Computed values

Q: What does PBEsol give for the (10$\bar{1}$0) Ti$_2$NCl surface (space group No. 164) (5.3 Å film)?
A: The work function is 3.38 eV.

Q: What does PBE give for a neutral Cu interstitial in In2GaSb3 (space group P3m1) (24-atom cell, from the pure elements) (remark: doubtful: it includes the strain energy of another functional's geometry)?
A: The defect formation energy is 1.77 eV.

Task: estimate the PET-OMat-S (machine-learned potential) result for PdNiSi$_2$ (space group No. 4).
Answer: bulk modulus 157 GPa

Q: What does LDA give for an isolated sheet of BN (space group No. 42) (4 layers)?
A: The electron affinity is 2.44 eV.
Measurements on BN (cubic, F-43m) find an electron affinity of -0.3 eV.

Task: estimate the PBE result for Ba substituting for Nd in LaNdH6 (space group R-3m) (1 in 4).
Answer: lattice constant a 3.921 Å, lattice constant c 19.17 Å, mean distance from the doped site to its 8 nearest neighbours 2.559 Å and change in volume per atom 4.132 %

Q: What does PBEsol give for an isolated sheet of PbTe?
A: The electron affinity is 3.37 eV.

Q: What does PBE give for Sr5Sb2PO12 (space group P-1)?
A: The density is 5.319 g/cm³, the mean distance to the nearest neighbour is 2.030 Å, the lattice constant a is 5.784 Å, the lattice constant b is 5.810 Å, the lattice constant c is 8.405 Å and the mean distance from Sb to its 6 nearest neighbours is 2.158 Å.

Task: estimate the PBEsol result for a bismuth-on-ruthenium substitution (Bi$_{\mathrm{Ru}}$) in RuIrO$_4$ (space group No. 113) (1 in 4).
Answer: substitution energy 1.57 eV

Task: estimate the PBEsol result for an isolated sheet of NbS$_2$ (remark: doubtful).
Answer: density of states within about 0.4 eV of the Fermi level 0.659 states/eV per atom

Q: What does HSE03 give for an isolated sheet of Bi$_3$SbTe$_6$ (space group No. 8) (1 layer)?
A: The computed band gap is 1.21 eV.

Task: estimate the LDA result for an isolated sheet of PdTaNbS$_6$ (space group No. 8) (1 layer).
Answer: cleavage energy 0.32 J/m2

Task: estimate the AM05 result for a molybdenum-on-manganese substitution (Mo$_{\mathrm{Mn}}$) in MnSn$_2$ (space group No. 140) (12.5% Mo).
Answer: density of states within about 0.4 eV of the Fermi level 0.672 states/eV per atom, spin polarisation near the Fermi level -17.49 %, net spin moment of the cell 15.6 μB and largest spin moment on one atom 2.576 μB

Q: What does revPBE give for Ge$_8$S$_4$Te$_3$Se (space group No. 8)?
A: The computed band gap is 0.45 eV.

Q: What does PBE give for the (0 1 0) ZrTiSi$_2$ surface (space group No. 11) (3.7 Å film) (remark: doubtful: it includes the strain energy of another functional's geometry)?
A: The surface energy is 1.85 J/m2.

Q: What does RPBE give for the (0001) surface of hexagonal-diamond Ge (space group P63/mmc) (6.7 Å film, hydrogen-capped)?
A: The electron affinity is 3.64 eV.

Q: What does SevenNet-0 (machine-learned potential) give for ScGaO3 (space group C2/m)?
A: The shear modulus (Hill average) is 59.44 GPa, the Young's modulus (Hill average) is 155.9 GPa and the highest zone-centre vibration of the computed cell is 689.3 cm⁻¹.

Task: estimate the PBEsol result for an antimony-on-germanium substitution (Sb$_{\mathrm{Ge}}$) in SiGe (space group No. 44) (1 in 16).
Answer: lattice constant a 3.932 Å, lattice constant b 6.844 Å, lattice constant c 6.848 Å, mean distance from the doped site to its 4 nearest neighbours 2.603 Å and change in volume per atom 1.583 %

Task: estimate the LDA result for a neutral Ga-on-In antisite in InGaAl2O6 (space group R3) (40-atom cell, from the pure elements) (remark: doubtful: it includes the strain energy of another functional's geometry).
Answer: defect formation energy -0.49 eV

Task: estimate the PBE result for AlB2-type VB$_2$ (space group No. 191).
Answer: lattice constant a 2.994 Å, lattice constant c 3.027 Å, density 5.127 g/cm³, mean distance to the nearest neighbour 1.918 Å and shortest distance between two atoms 1.729 Å
When it is measured, a = 3.006, c = 3.056 Å and the density is 5.1 g/cm³ (hexagonal, X-ray).

Task: estimate the PBE result for an isolated sheet of TaVNb$_2$S$_8$.
Answer: density of states within about 0.4 eV of the Fermi level 0.503 states/eV per atom, spin polarisation near the Fermi level 23.72 %, largest spin moment on one atom 1.287 μB and energy of mixing from TaNbS4 and VNbS4 as such sheets -5.512 meV/atom

Q: What does PBE give for GeSiO$_4$ (space group No. 150)?
A: The volume is 17.2 Å³/atom.

Task: estimate the PBE+D3(BJ) result for an isolated sheet of CuCl (space group No. 138) (2 layers).
Answer: mean distance to the nearest neighbour 2.167 Å, height between the outermost atoms 9.162 Å and mean spacing of the layers 5.771 Å

Task: estimate the HSE06 result for an isolated sheet of α-GeS (4 layers).
Answer: computed smallest direct gap 1.955 eV
Measurements on bulk GeS (Pnma) find a smallest direct gap of 1.6 eV (single crystal, room-temperature absorption).

Task: estimate the SevenNet-l3i5 (machine-learned potential) result for neutral interstitial aluminum (Al$_{\mathrm{i}}$) in GaAlN$_2$ (space group No. 156) (36-atom cell, from the pure elements).
Answer: defect formation energy 5.88 eV